Computed values

| Formula | Symmetry | System | observed | Functional | Remark | Result |
|---|---|---|---|---|---|---|
| Ba2YGaTe5 | Cmc21, #36 | - | - | r²SCAN | - | lattice thermal conductivity along a at 300 K by the Boltzmann equation in r2SCAN 2.24 W/(m K); lattice thermal conductivity along b at 300 K by the Boltzmann equation in r2SCAN 0.51 W/(m K); lattice thermal conductivity along c at 300 K by the Boltzmann equation in r2SCAN 0.76 W/(m K); free path beyond which half of the heat is carried at 300 K by the Boltzmann equation in r2SCAN 19.7 nm; mean lattice thermal conductivity with one isotope of each element at 300 K by the Boltzmann equation in r2SCAN 1.18 W/(m K); share of the heat-carrying phonons' scattering that is by four-phonon collisions at 300 K by the Boltzmann equation in r2SCAN 8.5 % |
| wolframite-type ZnMoO4 | - | - | highest zone-centre phonon = 878 cm⁻¹ (powder, FT-Raman) | a learned potential, harmonic, on a structure that the potential relaxed and DFT didn't | - | lowest optical phonon at Γ (negative if imaginary) by a learned potential 96 cm⁻¹; highest phonon at Γ without the LO shift by a learned potential 894 cm⁻¹; lowest phonon among the waves that double the cell (negative if imaginary) by a learned potential 36 cm⁻¹; most imaginary phonon (negative, or 0 if there is none) by a learned potential 0 cm⁻¹; top of the phonon spectrum by a learned potential 942 cm⁻¹; mean phonon frequency by a learned potential 384 cm⁻¹ |
| La4MgMo2O12 | P-1, #2 | - | - | r²SCAN+U | - | formation energy -3.12 eV/atom |
| ordered AuTe0.5S0.5 | Cm, #8 | - | - | r²SCAN+D4 | - | density 9.30 g/cm³; energy above competing phases 23 meV/atom |
| scheelite LiLuF4 | - | - | - | PBE0 | - | electronic permittivity 2.19; lowest optical vibration at Γ 129 cm⁻¹; highest vibration at Γ, with the longitudinal shift 569 cm⁻¹ |
| GaAs | - | - | band gap = 1.4 eV (zincblende) | DD-RSH-CAM with spin-orbit coupling | - | calculated band gap 1.42 eV |
| BaAu2GeSe4 | I222 | - | - | an independent-particle absorption spectrum (r²SCAN, shifted to HSE06's gap) | - | calculated height of the onset of absorption above the band gap 0.97 eV; birefringence at 589 nm 0.274; refractive index at 589 nm 2.92 |
| TbAlSi2 | P-3m1, #164 | - | - | r²SCAN | 4f levels left out | calculated band gap 0.00 eV |
| HfNbC2 | R-3m, #166 | (10-14) slab | - | r²SCAN | - | work function 3.57 eV |
| Ti3GeO8 | P2/m, #10 | - | - | PBE0 | - | net magnetic moment 0.00 μB/atom |
| Sb3Se4 | R-3m, #166 | - | - | optB86b-vdW | - | formation energy -0.18 eV/atom |
| Mn3Co4Si | I4/mmm, #139 | j: 0.88, double counting: fixed, bands: r2scan, kelvin: 600 | - | r²SCAN+DMFT at 600 K with J = 0.88 eV and a fixed double counting | - | resistivity's change with a tenth of the assumed scattering rate 9 %; paramagnet's power factor at 600 K by DMFT 1.1 μW/(cm K²); paramagnet's electronic thermal conductivity at 600 K by DMFT 8.9 W/(m K) |